Formula & Space group & System & Functional & Remark & Result & expt. \\
\hline
ZnV$_{2}$O$_{6}$ (zinc metavanadate) & Amm2, orthorhombic & neutral Zn on the vanadium site (7-fold site), supercell of 36 atoms & DFT-LDA & doubtful & computed max. energy gap near E$_{F}$ 1.163 eV & undoped ZnV2O6 (C2/m): band gap = 2.09 eV (powder, diffuse reflectance) \\
TaPtSe$_{2}$Te$_{2}$ & Pm, monoclinic & sheet, 1-layer-thick film & r²SCAN+D3(BJ) & doubtful: the average over energy may be far from the value at the Fermi level itself, and can even change the other way & N(E) within ~0.2 eV of E$_{F}$ 0.559 states/eV per atom & - \\